First-principles data

crystal; space group; experiment; theory; remark; bulk modulus [GPa]
HoPO4; I41/amd; bulk modulus = 152 GPa (zircon, single crystal, 300 K, high-pressure single-crystal XRD); SCAN; -; 152
Ti₂GaN MAX phase; -; bulk modulus = 189 GPa (hexagonal, fit to compression data up to about 50 GPa); PET-MAD, Reuss's bound at 300 K, on a structure that the potential relaxed and DFT didn't; -; 134
CoP₃ skutterudite; -; bulk modulus = 152 GPa (skutterudite); PBEsol, Reuss's bound at 300 K, on the crystal relaxed again in that; -; 162
alpha-NiS; -; bulk modulus = 156 GPa (NiAs type, isothermal, powder XRD); PBE+D3; D3 may have made this false; 146
RbTi₂(PO₄)₃; R3̄c; bulk modulus = 104 GPa (R-3c, single crystal, high-pressure single-crystal XRD); AM05; -; 119
NaVSi₂O₆ pyroxene; -; bulk modulus = 114.7 GPa (single crystal, single-crystal XRD in diamond-anvil cell to 11 GPa); rVV10; -; 113
MgAl₂O₄ spinel; -; bulk modulus = 193 GPa (normal spinel, literature compression study); r2SCANh; -; 206
eta-TiNi₃; -; -; revTPSS; -; 223
Ti₂AlC MAX phase; P6₃/mmc; bulk modulus = 144 GPa (MAX phase); DFT-PBEsol; -; 146
c-In₂O₃; -; bulk modulus = 192.7 GPa (cubic bixbyite, single crystal); PET-OMat, Reuss's bound at 300 K, on a structure that the potential relaxed and DFT didn't; -; 135
orthorhombic BeSiN₂; -; -; DFT (LDA); -; 239
α-quartz-type GaAsO4; P3121; -; r2SCAN+D3, Reuss's bound, as under hydrostatic pressure; -; 38
Al; Fm-3m; bulk modulus = 75 GPa (pure, soft); DFT-r2SCAN; -; 94
orthorhombic InVO₄; -; bulk modulus = 69 GPa (powder, synchrotron X-ray diffraction in a diamond-anvil cell); DFT-r2SCAN; -; 88
body-centered cubic Li; -; bulk modulus = 11.6 GPa (300 K); DFT-r2SCAN; -; 13
chalcopyrite ZnGeP₂; -; bulk modulus = 79 GPa (energy-dispersive x-ray diffraction in a diamond anvil cell); revPBE+D3, under hydrostatic pressure; -; 86
AlB2-type HfB2; P6/mmm; "bulk modulus = 210 GPa (298 K, derived from measured Young's and shear moduli; common value for TiB2, ZrB2 and HfB2)"; BLYP; -; 233
rock-salt BaO; Fm3̄m; bulk modulus = 74.06 GPa (298 K, isothermal); r2SCAN0; -; 80
reedmergnerite (NaSi₃BO₈); -; bulk modulus = 68.7 GPa (triclinic feldspar, B ordered in T1o, high-pressure powder X-ray diffraction); r2SCAN, Reuss's bound, as under hydrostatic pressure; -; 71
hcp Cd; P63/mmc; bulk modulus = 47.7 GPa; DFT-r2SCAN; -; 50
Pb₅Ge₃O₁₁; P3; bulk modulus = 39.51 GPa (trigonal, single crystal, 298 K, Hill average of single-crystal constants, adiabatic, ultrasonic pulse); PBE+D3; -; 29
CrOCl; Pmmn; bulk modulus = 29 GPa (orthorhombic FeOCl-type layered ambient phase, single crystal, single-crystal x-ray diffraction in diamond anvil cell); MS2; -; 31
hexagonal La₂O₃; P3̄m1; bulk modulus = 113 GPa (A-type hexagonal); r2SCAN+D3, Reuss's bound, as under hydrostatic pressure; -; 118
Cs2W3O9(TeO3); P63; -; rVV10; -; 60
KAl₃(SO₄)₂(OH)₆; R3̄m; -; r2SCAN, Reuss's bound at 300 K; -; 47
rock-salt YbS; -; bulk modulus = 72 GPa (powder, high-pressure X-ray diffraction); rVV10; -; 66
pyrochlore Yb₂Ti₂O₇; -; bulk modulus = 219 GPa (high-pressure X-ray diffraction); SCAN; -; 208
CuH; P6₃mc; bulk modulus = 72.5 GPa (298 K, DAC XRD compression); vdW-DF3-opt2; -; 112
fcc Cu; -; bulk modulus = 140 GPa (fcc); vdW-DF2; -; 102
Cs₂CuCl₄; Pnma; bulk modulus = 15 GPa; DFT-r2SCAN; -; 14
LiSrAlF₆ (LiSAF); -; -; BLYP; -; 56
beta-Ga2O3; C2/m; bulk modulus = 202 GPa (β); DFT-r2SCAN; -; 183